Computed values

We ran Kwant, on bands from HSE06 with spin-orbit coupling on LiSi2P3 (space group Cmc21) (donors: 10, acceptors: 10, bias: 0.3) (remark: or less, for an indirect gap, without phonons) and found that its peak forward tunneling current density is -6 log₁₀ of A/cm².
We ran G0W0 from r2SCAN on InHgCs2Br6 (space group Fm-3m) and found that its G0W0 band narrowing at the Fermi level (r2SCAN starting point) is -7 %, its G0W0 occupied bandwidth (r2SCAN starting point) is 7.98 eV and its G_0W_0(r²SCAN) QP spectral weight Z at the Fermi energy is 0.656.
When BaZrN2 (space group P4/nmm) is calculated with HSE, the calculated smallest direct gap is 2.07 eV. In the lab, BaZrN2 (P4/nmm) shows a smallest direct gap of 1.99 eV (298 K, diffuse reflectance).
When the (111) surface of Ho2MgGeO6 (space group P21/c) is calculated with r²SCAN, the surface energy σ is 1.49 J m-2.
We ran r2SCAN+rVV10 on the (1 1 1) surface of gamma-N and found that its surface energy σ is 0.05 J m-2.
When In5CuSe4S4 (space group P-42m) is calculated with r²SCAN, the ε_∞ (r2SCAN) is 7.27.
When CaMn2O4 (space group Pbcm) is calculated with r2SCAN+U, the volume per atom is 10.9 Å3/atom. In experiments on it, the volume is 10.82 Å³/atom (20 K, diffraction).
We ran Slack's formula on r2SCAN+U's elastic constants on pyrophanite (TiMnO3) (space group R-3) and found that its lattice thermal conductivity estimated with the Slack equation at 300 K is 7.48 W/m·K.
When MoMgO4 (space group P-1) (spin polarization neglected) is calculated with r²SCAN, the heat of formation is -2.50 eV per atom. As measured, MoMgO4 (C2/m) has a formation enthalpy of -1401.2 kJ/mol (298 K).
When ordered Hg0.25Zn0.75Te (space group I-42m) is calculated with r²SCAN, the magnetic moment is 0.00 Bohr magnetons per atom.
We ran AMSET without the carriers' screening of phonons (r2SCAN's bands fitted to HSE06's, with spin-orbit coupling) on LaY3S6 (space group P21/m) and found that its AMSET-calculated electron mobility μ_e at 900 K is 5 cm²/(V s), its (S²σ)_max (n-type, T = 900 K, AMSET) is 3.0 μW/(cm K²), its Seebeck coefficient calculated with AMSET at 900 K and an electron concentration of 10¹⁹ cm⁻³ is -383 uV/K, its maximum n-type thermoelectric figure of merit at 900 K for an assumed κ_L is 0.24, its electron mobility μ_e at 900 K along the second-highest-mobility axis (AMSET) is 4 cm²/(V s) and its electron POP scattering rate at 900 K (undoped crystal) is 425.1 per ps.
When Al2WV3C2 (space group P3m1) is calculated with r2SCAN+rVV10, the magnetic moment is 0.00 Bohr magnetons per atom.
We ran G0W0 from r2SCAN (with r2SCAN's spin-orbit coupling added) on AgCd2InS4 (space group I-42m) and found that its calculated E_g^dir (G0W0+SOC) is 1.84 eV and its calculated G0W0+SOC direct–fundamental gap difference is 0.00 eV.
When ordered Zr0.5Ti0.5As (space group P-3m1) is calculated with r2SCAN, with independent particles, the optical constant k of the film at 365 nm is 2.19 and the optical constant n of the film at a wavelength of 365 nm is 2.79.
We ran r2SCAN+rVV10 on ordered InAs0.25P0.75 (space group I-42m) and found that its shear modulus is 32 GPa and its Young's modulus of elasticity is 84 GPa.
We ran Ziman's formula (on r2SCAN's electron-phonon coupling, with PBEsol's spin-orbit correction) on MgAg6Sn (space group Pmm2) (spin-orbit: if heavy) and found that its relative increase in electron-phonon resistivity with temperature at 300 K in r²SCAN (spin-orbit correction included, if any) is 0.345 % per K.
When Ga2BaSiSe6 (space group P1) is calculated with r2SCAN's bands fitted to HSE06's (with spin-orbit coupling), the band-gap energy of the bands employed, from HSE06 with spin-orbit coupling (SOC) is 2.96 eV.
When Al2CuPSe2 (space group I-4m2) is calculated with HSE, the magnetic moment is 0.00 Bohr magnetons per atom.
We ran r²SCAN on MgCu2SiTeS3 (space group Cm) and found that its compression modulus is 70 GPa.
We ran r²SCAN on the (1 0 1) surface of chalcopyrite ZnSiP2 and found that its surface energy σ is 1.05 J m-2.
When 2H-AlAgO2 is calculated with r²SCAN, the maximum directional lattice thermal conductivity at 300 K from the Boltzmann transport equation with r2SCAN is 44.73 W/m·K.
When AlNa3F6 (space group P2_1/c) is calculated with r²SCAN, the compression modulus is 58 GPa.
We ran r2SCAN with independent particles and r2SCAN's gap, at 589 nm on Zn2GeO4 (space group R-3) (gap: own, wavelength: 589, thickness: 500) and found that its refractive index at 589 nm (for photon energies below the direct gap) is 1.89 and its birefringence at 589 nm (if below the direct band gap) is 0.029.
We ran perturbation theory (r2SCAN) on Mo2BiCsO8 (space group P2/c) (temperature: 600, bands: hse06, carriers: electrons, doping: 19) and found that its ε_∞ used in AMSET is 4.0.